DFT results

formula, symmetry, system, functional, volume [Å^3/atom], experimental value
TiTa₆V₁₂WS₃₈, P1, -, r2SCAN, 19.4, -
UZr₂C₃, Fddd, -, r2SCAN, 13.8, -
PbSc2ZrS6, C2/m, -, r2SCAN+rVV10, 24.4, -
Ag₂BiCuAl₄O₁₂, Immm, -, r2SCAN, 9.7, -
Ge2Sb2Se5, P-3m1, -, r2SCAN+D4, 25.0, -
LiScNiSn, F-43m, -, r2SCAN, 15.5, -
BaLa27As26, Pm-3m, -, r2SCAN+rVV10, 26.1, -
NiTe, R3m, -, r2SCAN, 19.1, NiTe (P63/mmc): volume 18.15 Å³/atom (diffraction)
Co3IrGe3Sb6Se3, R3, -, r2SCAN+rVV10, 20.9, -
cubic Zn₂Ti₃O₈, -, -, r2SCAN, 11.3, -
LaGaSi₅N₈, Cm, -, HSE06, 12.2, -
Zn₂₀W₆ON₂₄Te, P3, -, r2SCAN, 12.6, -
BaPbO₂, P2₁/c, -, r2SCAN, 22.2, -
Ba4Ce2BiNbO12, R-3, -, r2SCAN, 16.5, -
Lu₂BiScS₆, C2/m, -, r2SCAN+rVV10, 24.1, -
WMoTe₄, Pmmn, -, vdW-DF-cx, 25.6, -
Nd32RhBi15Sb16, Pm-3m, -, r2SCAN, 33.3, -
Mg₄Co₂TiO₈, I4/mmm, -, r2SCAN, 10.0, -
MgAl₂Te₄, R-3m, -, optB88-vdW, 31.6, -
K₂₄Mg₃InI₃₂, Fm-3m, -, r2SCAN+rVV10, 44.5, -
NaSb₂Te₂, Immm, -, r2SCAN+rVV10, 30.6, -
Lu₂SnO, Cmcm, -, HSEsol, 21.1, -
NaMgZnBeScSe₅, Pm, -, HSEsol, 20.9, -
BaLa16As15, Fm-3m, no spin, r2SCAN+rVV10, 26.3, -